{"compound": "Ge1 Ni2", "space_group": "P6₃/mmc", "system": "biaxial ε_∥ = +1%, (112̄0) plane", "method": "HSE06 hybrid DFT", "lowest Γ-point phonon frequency excluding acoustic modes (imaginary reported as negative) [cm⁻¹]": 95.24}
{"compound": "Br2 Pt1 S1", "space_group": "P2₁/m", "system": "biaxial ε_∥ = -1%, (100) plane", "method": "r²SCAN+rVV10", "cell volume per atom [Å^3/atom]": 24.6}
{"compound": "Ga2BNP2", "space_group": "Cm", "method": "DFT (PBEsol)", "incompressibility [GPa]": 131}
{"compound": "Pd1 Pt5 Si3", "space_group": "Amm2", "method": "r2SCAN meta-GGA", "calculated electronic band gap [eV]": 0.00}
{"compound": "CsLaTe2", "space_group": "R3m", "system": "+1.2% uniaxial strain along [11-20]", "method": "DSH", "calculated electronic band gap [eV]": 2.83}
{"compound": "Cd1 Cu2 Pb1 S2 Se2", "space_group": "C2", "system": "[010]–[100] shear strain: +3.6%", "method": "DFT-LDA", "calculated electronic band gap [eV]": 0.00}
{"compound": "GePb2Te3", "space_group": "P-3m1", "method": "PET-OMat-S (machine-learned potential)", "lowest Γ-point phonon frequency excluding acoustic modes (imaginary reported as negative) [cm⁻¹]": -48.08}
{"compound": "MoWSe2Te2", "space_group": "P3m1", "method": "r²SCAN+rVV10", "cell volume per atom [Å^3/atom]": 23.1}
{"compound": "Si6 V2 W1", "space_group": "C222", "method": "DFT (PBEsol)", "DOS within ~0.2 eV of E_F [states/eV per atom]": 0.467, "Hill-averaged shear modulus G_H [GPa]": 163.6, "VRH Young's modulus [GPa]": 386.9, "ν_VRH": 0.183, "polycrystalline longitudinal sound velocity [km/s]": 8.014, "v_t (polycrystal) [km/s]": 4.994}
{"compound": "pyrochlore-type Sc₂Si₂O₇", "system": "biaxial ε_∥ = -1%, (111) plane", "method": "HSE06 hybrid DFT", "calculated smallest valence-to-conduction band gap at the same k-point [eV]": 5.730}
{"compound": "Al1 C1 Co2 Fe1", "space_group": "P4/mmm", "system": "biaxial ε_∥ = -2%, (100) plane", "method": "revTPSS", "DOS within ~0.2 eV of E_F [states/eV per atom]": 0.493, "spin polarisation in the vicinity of the Fermi level [%]": -7.01, "largest on-site spin moment [μB]": 0.606}
{"compound": "Br1 Cl1 I2 K1 Rb1", "space_group": "P1", "method": "HISS", "remark": "doubtful", "hole effective mass m_h* harmonically averaged over directions [m_0]": 2.183}
{"compound": "Cd2 Se1 Te3 Zn2", "space_group": "R3m", "method": "DFT (PBEsol)", "incompressibility [GPa]": 48}
{"compound": "N3 P1 Zn2", "space_group": "Cmc2₁", "method": "SevenNet-0+D3(BJ) (machine-learned potential)", "cell volume per atom [Å^3/atom]": 10.5}
{"compound": "CsAgS", "space_group": "P-6m2", "method": "RPA@r²SCAN", "formation enthalpy [eV atom⁻¹]": -0.84}
{"compound": "Mo1 S2 Se6 Ti2 W1", "space_group": "Pmm2", "method": "r²SCAN+D3(BJ)", "cell parameter a [Å]": 3.322, "b [Å]": 12.66, "c-axis length [Å]": 5.854, "mass per unit volume [g cm⁻³]": 6.159, "mean NN distance [Å]": 2.489, "shortest W nearest-neighbour distance [Å]": 2.526}
{"compound": "GaAl3SbAs3", "space_group": "Pmm2", "method": "DFT (PBEsol)", "remark": "doubtful", "orientationally averaged electronic relative permittivity ε_r,∞": 11.27, "static refractive index n(0) averaged over directions": 3.357}
{"compound": "Ba1 S1 Se3 Sr5 Te2", "space_group": "Cm", "method": "SevenNet-0 (machine-learned potential)", "lowest Γ-point phonon frequency excluding acoustic modes (imaginary reported as negative) [cm⁻¹]": 41.96}
{"compound": "VAu", "space_group": "P4/mmm", "method": "MACE-MPA-0 (machine-learned potential)", "remark": "without LO-TO splitting", "highest phonon wavenumber at q = 0 (without LO–TO splitting) [cm⁻¹]": 190}
{"compound": "Fr2KH3", "space_group": "I4/mmm", "method": "DFT (PBEsol)", "elastic stiffness constant C13 [GPa]": 2.44, "elastic stiffness constant C33 [GPa]": 27.94, "elastic stiffness constant C44 [GPa]": 6.60, "ν_VRH": 0.177, "polycrystalline longitudinal sound velocity [km/s]": 2.146, "v_t (polycrystal) [km/s]": 1.344}
{"compound": "Cu1 Rh1 Ta2", "space_group": "P4/mmm", "method": "DFT-LDA", "formation enthalpy [eV atom⁻¹]": -0.15}
{"compound": "As2 Hf1 Nb1 Si2", "space_group": "P4mm", "method": "r2SCAN meta-GGA", "DOS within ~0.2 eV of E_F [states/eV per atom]": 0.250, "isotropically averaged Drude plasma energy [eV]": 3.701, "Drude ħω_p (ab-plane component) [eV]": 4.288, "bare c-axis plasma frequency ω_p,c [eV]": 2.079, "product of resistivity and electron mean free path, averaged over directions [10⁻¹⁶ Ω m²]": 21.76, "ρλ figure of merit for basal-plane transport [10⁻¹⁶ Ω m²]": 16.43}
{"compound": "C1 Ca1 N2", "space_group": "P6₃/mmc", "measured": "C1 Ca1 N2 (R-3m): volume = 14.54 Å³/atom (diffraction)", "method": "r2SCAN meta-GGA", "cell volume per atom [Å^3/atom]": 14.5}
{"compound": "Cu3 Ti4 W1", "space_group": "P4/mmm", "system": "same cell size and shape as Ti₄WZn₃", "method": "DFT (PBEsol)", "DOS within ~0.2 eV of E_F [states/eV per atom]": 1.018, "spin polarisation in the vicinity of the Fermi level [%]": 0.29, "largest on-site spin moment [μB]": 0.631}